Calculated properties

Task: estimate the r2SCAN+rVV10 result for Bi4GeTe7 [No. 164].
Answer: formation energy from the elements -0.23 eV per atom
When Bi4GeTe7 (P-3m1) is measured, the formation enthalpy is -191 kJ/mol, or -0.165 eV/atom (quantitative DTA).

Task: estimate the r2SCAN+U result for NaSrVF6 (sodium strontium vanadium fluoride) [No. 19].
Answer: formation energy from the elements -3.53 eV per atom

Task: estimate the r2SCAN meta-GGA result for tristrontium tungstate [No. 225].
Answer: formation energy from the elements -2.85 eV per atom

Q: What does r2SCAN meta-GGA give for NdGaSb2 (neodymium gallium antimonide) [No. 122]?
A: The formation energy from the elements is -0.77 eV per atom.